First-principles data

PBE0 run on AlB2-type TiB2 in P6/mmm, no. 191 finished: isotropic shear modulus = 280 GPa, isotropic modulus of elasticity E = 627 GPa, isotropic transverse contraction ratio = 0.121, c11 = 704 GPa, c12 = 79.5 GPa, c13 = 110 GPa [lab value: shear modulus 262.6 GPa (single crystal, 300 K, rectangular parallelepiped resonance), Young's modulus 565 GPa (polycrystal, 293 K, evaluated trend of published measurements), Poisson's ratio 0.11 (polycrystal), C11 654.4 GPa (single crystal, 300 K), C12 48 GPa (single crystal, dynamic resonance), C13 99 GPa (hexagonal)]
HSE06 hybrid DFT run on monoclinic CdP4 in P2_1/c, no. 14, structure from r2SCAN relaxation finished: calculated energy band gap = 1.0 eV [lab value: band gap 1.0 eV (monoclinic)]
B3LYP run on Mn15Si26 in I-42d finished: calculated energy band gap = 0.4 eV [lab value: band gap 0.7 eV (single crystal, thermal gap, extrapolated to 0 K, corrected for MnSi precipitates, resistivity vs temperature)]
vdW-DF-cx run on Na2Be4(B2O5)(BO3)2 in P1 finished: enthalpy of formation = -2.6 eV atom⁻¹
r2SCAN+rVV10 run on bixbyite In2O3 finished: cohesion energy = 4.68 eV atom⁻¹ [lab value: cohesive energy 4.46 eV per atom (heats of formation)]
vdW-DF2 run on hexagonal close-packed Lu finished: average volume per atom = 30 Å3/atom [lab value: volume 29.69 Å³/atom (diffraction)]
r2SCAN0 run on Ruddlesden-Popper Sr2TiO4 in I4/mmm finished: calculated energy band gap = 4.7 eV [lab value: band gap 3.33 eV (Ruddlesden-Popper n=1 layered perovskite, tetragonal, powder, UV-Vis diffuse reflectance)]
DFT-LDA run on MnSiO3 clinopyroxene finished: spin magnetic moment μS on the manganese atom = 3.91 Bohr magnetons
r2SCAN+D3 run on orthorhombic Cd4P2I3 in Pbca, no. 61 finished: average volume per atom = 29 Å3/atom [lab value: volume 28.83 Å³/atom (diffraction)]
BLYP run on cubic Ni in Fm-3m, no. 225 finished: spin magnetic moment μS on the nickel atom = 0.67 Bohr magnetons [lab value: ordered moment 0.6 μB (fcc, for Ni, 0 K, neutron diffraction)]
DFT (PBEsol) run on brucite (MgO2H2) finished: enthalpy of formation = -1.8 eV atom⁻¹ [lab value: formation enthalpy -924.7 kJ/mol (trigonal, 298 K)]
DFT (PBEsol) run on Fe2MnGa in Fm-3m finished: spin magnetic moment μS on the iron atom = 0.00 Bohr magnetons, spin magnetic moment μS on the manganese atom = 2.19 Bohr magnetons
BEEF-vdW run on cubic NiO finished: lattice parameter a = 4.228 Å [lab value: a = 4.17 Å (cubic, 273 K)]
BEEF-vdW run on Ce2O3 in P-3m1 finished: lattice parameter a = 3.892 Å, length of lattice vector c = 6.181 Å [lab value: a = 3.89, c = 6.059 Å (hexagonal A-type)]
r2SCAN+D4 run on M'-TaYO4 finished: enthalpy of formation = -3.6 eV atom⁻¹ [lab value: formation enthalpy -2067 kJ/mol (M' monoclinic, powder, 298 K, oxide melt solution calorimetry with literature oxide enthalpies)]
r2SCAN meta-GGA run on Sr(N3)2 in Fddd, on the r2SCAN+D4 structure (remark: of the electrons alone, at long wavelengths) finished: refr. index = 1.68, double refraction = 0.362
HSE06 hybrid DFT run on K3GdF6 in P21/c finished: net magnetic moment μ = 0.7 μ_B/atom
HSE06 hybrid DFT run on cubic Laves phase Al2Lu in Fd-3m, no. 227 finished: enthalpy of formation = -0.5 eV atom⁻¹
B3LYP run on rhombohedral Ni3S2 in R32, no. 155 finished: lattice parameter a = 5.787 Å, length of lattice vector c = 7.208 Å [lab value: a = 5.741, c = 7.139 Å]
optB88-vdW run on γ-CuI in F-43m (remark: without LO-TO splitting) finished: highest Γ-point phonon frequency = 125 cm-1 [lab value: highest zone-centre phonon 133 cm⁻¹ (single crystal, 80 K, Raman)]
rev-vdW-DF2 run on rhombohedral CsGeI3 finished: enthalpy of formation = -0.9 eV atom⁻¹
BEEF-vdW run on FeSi-type CrSi finished: net magnetic moment μ = 0.3 μ_B/atom
PET-OMat, harmonic, on a structure that the potential relaxed and DFT didn't run on rock-salt PbSe in Fm-3m, no. 225 (remark: without LO-TO splitting) finished: highest Γ-point phonon frequency = 27 cm-1 [lab value: zone-centre TO phonon 5.4 meV (far-infrared reflection)]
DFT-LDA run on CsCl-type AuSc finished: average volume per atom = 18 Å3/atom [lab value: volume 19.14 Å³/atom (diffraction)]